DFT results

We ran RPBE on the (0001) surface of D019 Ni3Sn (8.4 Å thin film) and found that its work function is 4.6 eV.
When PdNb2S6 in C2/m is calculated with vdW-DF-cx, the calculated band gap is 0.0 eV.
We ran PBEsol on a neutral missing Be atom (4-fold site) in Be2 Ca1 Ge2 in P4/nmm (30-atom supercell) and found that its mean outward shift of the defect site's first shell of neighbours is -0.040 Å and its largest shift of a host atom is 0.082 Å.
When MgCdSe2 in I-42d is calculated with r²SCAN (remark: doubtful: it includes the strain energy of another functional's geometry), the formation energy is -1.1 eV/atom.
We ran PET-MAD-S 1.6 (machine-learned potential) on a Bi atom occupying a Mg lattice site in Hf2 I1 Mg1 N3 in P4/mmm (1 in every 4 substituted) and found that its substitution energy is 6.9 eV.
When an atomically thin sheet of Cu1 I1 in P4/nmm (layer count 3) is calculated with LDA, the electron affinity is 2.7 eV. Experiment gives Cu1 I1 (F-43m) an electron affinity of 2.1 eV.
When the (11-20) surface of Mg2AsI in P3m1 (4.1 Å film) is calculated with SCAN (remark: doubtful: it includes the strain energy of another functional's geometry), the surface energy is 0.4 J/m2.
When a slab cut parallel to the (110) plane of Li1 Pd2 Sn1 (roughly 9 Å in thickness, outermost Sn sites occupied by Hf) is calculated with r²SCAN, the work function is 4.1 eV.
When a neutral missing Mo atom in Mo1 Si6 Ti2 in C222 (36-site supercell, all Δμ = 0 relative to the elemental phases) is calculated with r²SCAN, the formation energy is 4.2 eV.
When a sheet of GeSe2 in P-3m1 (1 layer) is calculated with PET-OMAD-S (machine-learned potential) (remark: doubtful: it includes the strain energy of another functional's geometry), the formation energy is -0.2 eV/atom.
We ran r²SCAN on neutral antisite Se on the Mg sublattice in Al1 Ga1 Mg1 Se4 in I-4 (35-atom supercell) and found that its calculated widest gap near the Fermi level is 1.502 eV and its calculated gap between filled and empty levels is 1.502 eV.
We ran AM05 on Al1 Mn3 Zn2 in P4/mmm and found that its calculated band gap is 0.0 eV.
We ran PBEsol on Ge substituting for Sn in ilmenite-type ZnSnO3 in R-3 (1 in 8) and found that its lattice constant a is 5.278 Å, its lattice constant c is 14.02 Å, its mean distance from the doped site to its 6 nearest neighbours is 1.936 Å and its change in volume per atom is -1.542 %.
When rock-salt TiC is calculated with PBEsol, the volume is 10 Å³/atom. As measured, it has a volume of 10.13 Å³/atom (diffraction).
We ran PET-OMAD-S (machine-learned potential) on a neutral missing As atom (site 2 of 2) in As4 Ba1 Pd4 Sr1 in C2/m (30-site supercell, all Δμ = 0 relative to the elemental phases) and found that its formation energy is 1.7 eV.
We ran PBEsol on Ge2 Si3 Sn1 in P3m1 and found that its volume is 23 Å³/atom.